Simulation summary

We ran HSE06 on CuSc2O (R3m) (biaxially strained by +1.5% in the (0001) plane) and found that its calculated energy band gap is 0.00 eV.
When Ti2MoAlN2 (Imm2) is calculated with HSE06, the frequency of the lowest Γ-point optical mode (negative values denote imaginary frequencies) is 147.4 cm^-1.
We ran PBEsol on AgAl4 (I4/mmm) and found that its DOS near EF (about ±0.2 eV) is 0.332 states/eV per atom.
We ran r2SCAN on rock-salt KF and found that its cell volume per atom is 18.8 Å3/atom. Experimentally, KF (Fm-3m) has a volume of 19.11 Å³/atom (diffraction).
When half-Heusler MgCuSb (F-43m) is calculated with r2SCAN, the calculated density is 5.880 g/cm3, the mean NN distance is 2.679 Å, the a-axis lattice constant is 6.186 Å and the mean bond length between the Cu site and its 8 nearest neighbours is 2.679 Å. Experiment gives it a = 6.15 Å.
When CdInSbTe (R3m) is calculated with r2SCAN, the a-axis lattice constant is 4.632 Å, the c-axis length is 22.80 Å, the calculated density is 5.605 g/cm3 and the mean NN distance is 2.823 Å.
We ran PBEsol on BaCdPt2O6 (Amm2) (remark: doubtful) and found that its hole conductivity effective mass (directional harmonic mean) is 2.120 m0.
We ran r2SCAN on Ag2Rh5 (I4/mmm) and found that its calculated density is 11.80 g/cm3, its mean NN distance is 2.671 Å, its a-axis lattice constant is 2.720 Å, its c-axis length is 27.78 Å and its mean bond length between the Rh site and its 12 nearest neighbours is 2.714 Å.
We ran HSE06 on SrSnSb2O8 (C2/m) and found that its calculated Eg^dir is 3.465 eV.
When InTaO4 (F-43m) is calculated with r2SCAN, the calculated Eg^dir is 4.804 eV.
When orthorhombic NiGe (Pnma) (biaxially strained by +1.6% in the (010) plane) is calculated with AM05, the cell volume per atom is 13.2 Å3/atom. In experiments on unstrained NiGe (Pnma), the volume is 13.40 Å³/atom (diffraction).
We ran r2SCAN on AgScSnO4 (I-4) and found that its formation energy from the elements is -1.89 eV atom⁻¹.